Simulation summary

HSE06+D3 run on C18H16N2S4 [P-1] finished: calculated band-gap energy = 1.52 eV
GW (G0W0@HSE06) run on Ag3 F7 Ge1 [#160], +3% uniaxial strain parallel to [11-20] finished: calculated band-gap energy = 3.92 eV
DFT (PBEsol) run on Co1 Cr1 Ge1 [#194] finished: calculated band-gap energy = 0.00 eV
DFT (PBEsol) run on Ba2 O6 Pr1 Ru1 [#123], +3% uniaxial strain parallel to [100] finished: calculated band-gap energy = 0.00 eV
hybrid DFT (HSE06) run on Ga2 La1 Pd1 Si1 [#107] finished: calculated band-gap energy = 0.00 eV
HSEsol run on Ag2 Br4 Cs1 Tl1 [#23] finished: calculated band-gap energy = 3.30 eV
DFT (PBEsol) run on Hf4 Mo1 Nb4 [#139], +2.4% uniaxial deformation along [100], cell otherwise fixed finished: calculated band-gap energy = 0.00 eV
DFT (PBEsol) run on Al1 Ga1 Ni2 Sn1 [#10] finished: calculated band-gap energy = 0.00 eV
hybrid DFT (HSE06) run on Hg2 Pb1 Te3 [#164] finished: calculated band-gap energy = 0.00 eV
DFT (PBEsol) run on In3 Pd4 [#139], at the lattice parameters of Ag4In3 finished: calculated band-gap energy = 0.00 eV
GFN1-xTB (tight binding) run on S3 Se1 W6 [#38] finished: calculated band-gap energy = 0.00 eV
DFT (PBEsol) run on Bi1 O6 Pb2 Ta1 [#123], at a pressure of 4 GPa finished: calculated band-gap energy = 0.00 eV
HLE17 run on C8H4N2 [#14], at a pressure of 4.5 GPa finished: calculated band-gap energy = 3.06 eV
WC run on 2H delafossite copper aluminum oxide, [1-100]–[0001] shear strain: +6.75% finished: calculated band-gap energy = 1.89 eV
DFT (PBEsol) run on Fe1 H6 Pb2 [#225] finished: calculated band-gap energy = 0.66 eV
DFT (r2SCAN) run on Ba2 Lu1 O6 W1 [#123], +1% uniaxial strain parallel to [100] finished: calculated band-gap energy = 0.00 eV
DFT (PBEsol) run on Hg1 Pb5 S4 Se2 [#187] (remark: doubtful: the gap is so narrow that the bands may be crossed or inverted) finished: calculated band-gap energy = 0.02 eV
OFR2 run on Hf1 S3 Se1 Ti1 [#6], under biaxial strain of +1% in the (100) plane finished: calculated band-gap energy = 0.32 eV
HSE06+D3(BJ) run on ZrI2 [R3m] finished: calculated band-gap energy = 0.96 eV [measured: ZrI2 (α (β-MoTe2 type), P21/m): band gap 0.1 eV (approximate, electrical)]
DFT (PBEsol) run on post-perovskite alumina, at a pressure of 3 GPa finished: calculated band-gap energy = 4.61 eV [measured: Al2O3 (corundum (alpha), R-3c) at ambient pressure: optical gap 8.8 eV (300 K, optical spectroscopy)]
HSEsol run on CdSiO3 [P21/c], -2% uniaxial strain along [010] finished: calculated band-gap energy = 4.30 eV [measured: unstrained CdSiO3 (P21/c): band gap 5.1 eV (powder, 10 K, synchrotron UV-VUV luminescence excitation edge)]
DFT-LDA run on Cd3 Pb3 S1 Se5 [#156] finished: calculated band-gap energy = 0.58 eV
optB88-vdW run on Mo1 Pd1 Te4 [#14] finished: calculated band-gap energy = 0.00 eV
optPBE-vdW run on Al6 Mo1 Ti1 [#67], at a pressure of 8 GPa finished: calculated band-gap energy = 0.00 eV